Task: estimate the vdW-DF-cx result for KCsH2I4 in I422 (remark: without LO-TO splitting).
Answer: highest zone-center phonon frequency 956 cm-1

Task: estimate the hybrid DFT (HSE06) result for Zn2Hg2MgSe5 in I-4m2.
Answer: lattice constant a 4.188 Å, lattice constant c 29.91 Å, density 6.022 g/cm³ and mean distance to the nearest neighbour 2.550 Å

Task: estimate the DFT-PBEsol result for SnGeSSe in R3m (pressurized to 1 GPa).
Answer: volume 22.3 Å³/atom

Q: What does DFT-PBEsol give for CuPdLaCa in Amm2?
A: The volume is 23.6 Å³/atom.

Q: What does MACE-MPA-0 (machine-learned potential) give for MoWNbTa in I4/mmm ((001) plane strained biaxially by -1.5%)?
A: The volume is 16.7 Å³/atom.

Q: What does TM give for TiSi3C4 in P3m1?
A: The volume is 10.9 Å³/atom.

Task: estimate the GFN1-xTB (tight binding) result for PbSi5C6 in C222 (remark: without LO-TO splitting).
Answer: highest zone-center phonon frequency 741 cm-1

Task: estimate the DFT-PBEsol result for Sc3As2S in P-3m1 (remark: without LO-TO splitting).
Answer: highest zone-center phonon frequency 305 cm-1

Q: What does DFT-PBEsol give for Ga3In4N2As5 in R3m (remark: doubtful: the cell is unstable against strain in DFT)?
A: The elastic constant C11 is 33.09 GPa, the elastic constant C12 is 105.4 GPa, the elastic constant C13 is 44.36 GPa, the elastic constant C33 is 144.7 GPa and the elastic constant C44 is 24.40 GPa.

Task: estimate the DFT (r2SCAN) result for Al7Co in Fm-3m.
Answer: lowest optical phonon at the zone centre (negative if imaginary) 101.7 cm⁻¹

Task: estimate the LAK result for Sc2InN3 in P-3m1 (-3.6% biaxial strain in the (0001) plane, other dimensions held).
Answer: energy relative to the unstrained cell 55.31 meV/atom and mean in-plane stress, positive in tension -21.63 GPa

Task: estimate the HSE12 result for Ni2AuSn2 in P3m1 (at 6 GPa).
Answer: volume 16.0 Å³/atom

Q: What does DFT-PBEsol give for Cs2Li4Br3Cl3 in I222?
A: The formation energy is -1.81 eV/atom.

Q: What does GFN1-xTB (tight binding) give for Al4PAs2Sb in I-42m (+2% uniaxial strain along [100])?
A: The volume is 22.4 Å³/atom.

Q: What does DFT (LDA) give for VTiS2Se2 in P-3m1?
A: The net magnetic moment is 0.00 μB/atom.

Q: What does DFT (r2SCAN) give for Na2SnBr4 in Cmmm (remark: doubtful)?
A: The hole mass (harmonic mean over directions) is 1.379 m_e.

Task: estimate the PET-MAD-S 1.6 (machine-learned potential) result for In4Sc3Lu in I4/mmm.
Answer: shear modulus (Hill average) 35.38 GPa, Young's modulus (Hill average) 87.43 GPa, highest zone-centre vibration of the computed cell 218.0 cm⁻¹, energy of mixing from ScIn and LuIn in the P4/mmm structure 9.943 meV/atom, Poisson's ratio (Hill average) 0.236 and longitudinal speed of sound in a polycrystal 3.829 km/s

Q: What does r2SCAN+D3(BJ) give for Ga2SSe2 in Imm2 ((001) plane strained biaxially by +2%)?
A: The theoretical band gap is 1.75 eV.

Q: What does PET-OMAD-S (machine-learned potential) give for Al4V2Hf in I4/mmm?
A: The formation energy is -0.32 eV/atom.

Experimentally, Ag2O3 (Fdd2) has a volume of 12.36 Å³/atom (diffraction).
Task: estimate the SevenNet-l3i5+D3(BJ) (machine-learned potential) result for disilver trioxide in Fdd2.
Answer: volume 12.8 Å³/atom

Task: estimate the vdW-DF3-opt1 result for SrBaAs2 in P-6m2.
Answer: bulk modulus 40 GPa

Task: estimate the hybrid DFT (HSE06) result for InKSTe in Cc.
Answer: density 3.723 g/cm³, mean distance to the nearest neighbour 2.711 Å, lattice constant a 9.853 Å, lattice constant b 10.34 Å, lattice constant c 7.023 Å and β of the conventional cell 128.6 °

Task: estimate the PET-OMAD-S (machine-learned potential) result for Hf5Ga2C3 in R-3m.
Answer: lowest optical phonon at the zone centre (negative if imaginary) 46.74 cm⁻¹

Q: What does DFT (r2SCAN) give for Ga2Al2ScN5 in R3m (remark: doubtful)?
A: The mean electron effective mass is 1.66 m_e.

Task: estimate the r2SCAN+D3(BJ) result for lead(IV) chloride in I-42m (pressurized to 4.5 GPa).
Answer: lowest optical phonon at the zone centre (negative if imaginary) 63.89 cm⁻¹

Q: What does rVV10 give for Ti6TeSe3 in Amm2 (remark: without LO-TO splitting)?
A: The highest zone-center phonon frequency is 315 cm-1.

Task: estimate the PBEsol+DMFT result for Mn3BeTe4 in P3m1 (remark: not the ground state).
Answer: largest lasting moment of a d shell in the paramagnet 4.803 μB and largest instantaneous moment of a d shell 4.823 μB

Task: estimate the DFT (r2SCAN) result for chalcopyrite silver aluminium telluride (+0.8% [110] uniaxial strain).
Answer: mean transverse strain -0.270 %

Measurements on unstrained SnO2 (P42/mnm) find a volume of 11.91 Å³/atom (diffraction).
Task: estimate the r2SCAN0 result for cassiterite (stannic oxide) ((100) plane strained biaxially by -1.2%).
Answer: volume 11.7 Å³/atom

Q: What does DFT-PBEsol give for TlAgSe in Pnma?
A: The lowest optical phonon at the zone centre (negative if imaginary) is 22.89 cm⁻¹.

In the lab, Al2Te3 (hexagonal, P63mc) shows a band gap of 2.3 eV.
Q: What does DFT (LDA) give for aluminium telluride in I4_1md?
A: The theoretical smallest direct gap is 1.866 eV.

Task: estimate the MACE-MPA-0 (machine-learned potential) result for MgIrCuAl in F-43m (remark: without LO-TO splitting).
Answer: highest zone-center phonon frequency 319 cm-1